Simulation summary

r²SCAN+D3(BJ) predicts that tetragonal O (P42/mnm) (at 4 GPa) has an a of 4.082 Å, a unit-cell edge length c of 3.081 Å and a density of 2.070 g cm⁻³. Experiment gives O (solid) at ambient pressure a density of 1.568 g/cm³ (0 K).

r2SCAN gives tetragonal SrHg2Ga2 (P4/nmm) (+2% equibiaxial strain in (110)) an a of 4.574 Å, a unit-cell edge length c of 11.67 Å, a density of 8.555 g cm⁻³, a mean nearest-neighbor separation of 2.871 Å, a smallest first-neighbour distance of gallium of 2.681 Å and a d_max from Ga to its first coordination shell of 2.781 Å.

r2SCAN gives rhombohedral ordered Sn0.5Si0.125Ge0.375 (R3m) an a of 4.306 Å, a unit-cell edge length c of 42.55 Å, a density of 5.256 g cm⁻³ and a mean nearest-neighbor separation of 2.590 Å.

r2SCAN predicts that rhombohedral MgCdSTe (R3m) has an a of 4.335 Å, a unit-cell edge length c of 42.71 Å, a density of 4.249 g cm⁻³ and a mean nearest-neighbor separation of 2.581 Å.

r2SCAN gives rhombohedral Cd3Zn5Se4Te4 (R3m) (-0.75% [0001] uniaxial strain) an a of 4.284 Å, a unit-cell edge length c of 84.05 Å, a density of 5.557 g cm⁻³, a mean nearest-neighbor separation of 2.570 Å, a smallest first-neighbour distance of tellurium of 2.620 Å and a d_max from Te to its first coordination shell of 2.813 Å.

PBEsol gives orthorhombic Fe2PdNi5 (Pbam) (-1% equibiaxial strain in (001)) an a of 4.992 Å, a lattice parameter b of 9.970 Å, a unit-cell edge length c of 3.576 Å, a density of 9.545 g cm⁻³, a mean nearest-neighbor separation of 2.435 Å and a smallest first-neighbour distance of iron of 2.409 Å.

r²SCAN+D3(BJ) gives trigonal ordered MoS0.5Se1.5 (P3m1) (+1.5% equibiaxial strain in (0001)) an a of 3.317 Å, a unit-cell edge length c of 12.75 Å, a density of 6.302 g cm⁻³, a mean nearest-neighbor separation of 2.497 Å, a smallest first-neighbour distance of molybdenum of 2.429 Å and a d_max from Mo to its first coordination shell of 2.538 Å.

r2SCAN gives monoclinic ordered NbMo2.5W2.5 (P2/c) (+1% equibiaxial strain in (001)) an a of 6.417 Å, a lattice parameter b of 6.430 Å, a unit-cell edge length c of 10.02 Å, a density of 13.45 g cm⁻³, a mean nearest-neighbor separation of 2.745 Å and a smallest first-neighbour distance of molybdenum of 2.716 Å.

r2SCAN predicts that monoclinic TiNb4N5 (C2/m) (at 6 GPa) has an a of 10.29 Å, a lattice parameter b of 3.029 Å, a unit-cell edge length c of 7.608 Å, a density of 7.868 g cm⁻³, a mean nearest-neighbor separation of 2.139 Å and a smallest first-neighbour distance of titanium of 2.078 Å.

r2SCAN gives monoclinic Ti4N3SO (Cm) (-0.8% equibiaxial strain in (001)) an a of 9.990 Å, a lattice parameter b of 2.976 Å, a unit-cell edge length c of 7.935 Å, a density of 4.436 g cm⁻³, a mean nearest-neighbor separation of 2.057 Å and a smallest first-neighbour distance of nitrogen of 2.012 Å.

HSE06 predicts that tetragonal CsCu2P (I41/amd) (at 1 GPa) has an a of 7.637 Å, a unit-cell edge length c of 8.270 Å, a density of 4.007 g cm⁻³, a mean nearest-neighbor separation of 2.539 Å, a smallest first-neighbour distance of copper of 2.171 Å and a d_max from Cu to its first coordination shell of 2.171 Å.

r2SCAN gives rhombohedral BaSrIrMg (R3m) (-2.4% equibiaxial strain in (0001)) an a of 4.440 Å, a unit-cell edge length c of 25.49 Å, a density of 5.053 g cm⁻³, a mean nearest-neighbor separation of 2.933 Å, a smallest first-neighbour distance of barium of 3.345 Å and a d_max from Ba to its first coordination shell of 3.381 Å.

r2SCAN gives A15 V3Ir an a of 4.762 Å, a density of 10.61 g cm⁻³, a mean nearest-neighbor separation of 2.451 Å, a smallest first-neighbour distance of vanadium of 2.381 Å and a d_max from V to its first coordination shell of 2.916 Å. Measurements on it find a = 4.788 Å (experimental value quoted from ICSD 104591).

PBEsol gives cubic MnFe (Pm-3m) an a of 2.772 Å, a density of 8.636 g cm⁻³ and a mean nearest-neighbor separation of 2.401 Å.

HSE06 predicts that orthorhombic ZnSnP14 (Pnma) (+1.5% [010] uniaxial strain) has an a of 12.97 Å, a lattice parameter b of 9.942 Å, a unit-cell edge length c of 10.62 Å, a density of 2.996 g cm⁻³, a mean nearest-neighbor separation of 2.244 Å and a smallest first-neighbour distance of zinc of 2.445 Å.

r2SCAN predicts that trigonal Ba3SrRh2O9 (P-3m1) (at 3 GPa) has an a of 5.719 Å, a unit-cell edge length c of 7.989 Å, a density of 6.233 g cm⁻³, a mean nearest-neighbor separation of 2.126 Å, a smallest first-neighbour distance of barium of 2.491 Å and a d_max from Ba to its first coordination shell of 2.861 Å.

r2SCAN predicts that rhombohedral ordered In0.4Al0.6P (R3m) has an a of 3.987 Å, a unit-cell edge length c of 48.99 Å, a density of 3.437 g cm⁻³, a mean nearest-neighbor separation of 2.410 Å, a smallest first-neighbour distance of phosphorus of 2.353 Å and a d_max from P to its first coordination shell of 2.558 Å.

r2SCAN predicts that tetragonal BaAg2GeSi (I4mm) has an a of 4.606 Å, a unit-cell edge length c of 10.52 Å, a density of 6.752 g cm⁻³ and a mean nearest-neighbor separation of 2.729 Å.

r2SCAN gives tetragonal IrWO4 (I41md) an a of 6.522 Å, a unit-cell edge length c of 6.315 Å, a density of 10.88 g cm⁻³ and a mean nearest-neighbor separation of 1.963 Å.

r2SCAN gives rhombohedral Pb2SnCdTe4 (R-3m) an a of 4.512 Å, a unit-cell edge length c of 44.15 Å, a density of 7.397 g cm⁻³ and a mean nearest-neighbor separation of 3.160 Å.

HSE06+D3 gives orthorhombic SeO2 (Pmc21) (at 1 GPa) an a of 5.044 Å, a lattice parameter b of 4.457 Å, a unit-cell edge length c of 7.578 Å, a density of 4.327 g cm⁻³, a mean nearest-neighbor separation of 1.676 Å and a smallest first-neighbour distance of oxygen of 1.619 Å. Experimentally, SeO2 (downeyite, P42/mbc) at ambient pressure has a density of 4.161 g/cm³ (X-ray).

HSE06 predicts that rhombohedral BaNiF6 (R-3m) (+3% equibiaxial strain in (0001)) has an a of 7.588 Å, a unit-cell edge length c of 6.909 Å, a density of 4.482 g cm⁻³, a mean nearest-neighbor separation of 1.904 Å, a smallest first-neighbour distance of barium of 2.794 Å and a d_max from Ba to its first coordination shell of 2.953 Å.

r2SCAN predicts that trigonal Rh3Zn2Sb (P-3m1) (-1.6% [11-20] uniaxial strain) has an a of 4.387 Å, a unit-cell edge length c of 5.335 Å, a density of 10.68 g cm⁻³, a mean nearest-neighbor separation of 2.595 Å, a smallest first-neighbour distance of antimony of 2.646 Å and a d_max from Sb to its first coordination shell of 2.667 Å.

HSE06+D3 gives C2H12Ga2N2 (P21/c) (at 1 GPa) an a of 4.905 Å, a lattice parameter b of 7.062 Å, a unit-cell edge length c of 10.27 Å, a density of 2.111 g cm⁻³, a mean nearest-neighbor separation of 1.228 Å and a smallest first-neighbour distance of nitrogen of 1.019 Å.